DFT results

Calculations on Cu2S3Si (Cmc21) with r2SCANh yield a computed least direct gap of 2.50 eV, a density of 3.97 g/cm³ and an energy above competing phases of -13 meV/atom. Experimentally, Cu2S3Si (Cmc21) has a density of 3.81 g/cm³ (high-temperature form). Experimentally, Cu2S3Si (Cc) has a band gap of 2.56 eV (powder). Calculations on F6PtTl2 (Fm-3m) with HSE06 yield a computed least direct gap of 4.08 eV. Calculations on K2NiF4-type CdCl4Cs2 (I4/mmm) with HSE06 yield a computed least direct gap of 4.97 eV. With HSE06, we obtain for ZnSc2SeS3 (R-3m) a computed least direct gap of 1.27 eV. With r2SCANh, we obtain for O6Ra2ThTi (Amm2) a computed least direct gap of 4.56 eV, a density of 8.07 g/cm³ and an energy above competing phases of 83 meV/atom. With r2SCAN, we obtain for KLaSe4Si (P21) a computed least direct gap of 2.75 eV. With HSE06, we obtain for TlBa2SbO6 (P-3m1) a computed least direct gap of 2.19 eV. With HSE06, we obtain for CuLi5N2 (P6/mmm) a computed least direct gap of 1.96 eV and a density of 2.45 g/cm³. With r2SCAN, we obtain for CoFe3O6 (Cm) a computed least direct gap of 0.39 eV. With HSE06, we obtain for GeS4Tl4 (Cc) a computed least direct gap of 2.66 eV. With HSE06, we obtain for BrCl (Pbam) a computed least direct gap of 2.79 eV. With HSE06, we obtain for Mg4P2Te (R-3m) a computed least direct gap of 2.52 eV and a computed band gap with spin-orbit coupling of 1.57 eV. With r2SCAN+U, we obtain for rhombohedral perovskite CrLaO3 a computed least direct gap of 2.96 eV. As measured, CrLaO3 (orthorhombic, Pnma) has an optical gap of 3.4 eV (optical measurement). With HSE06, we obtain for F4HgZn (Cmmm) a computed least direct gap of 3.42 eV. Calculations on AuCsK4Sn4 (I-4) with HSE06 yield a computed least direct gap of 1.30 eV. Calculations on CuF6LiRu (C2) with HSE06 yield a computed least direct gap of 2.24 eV.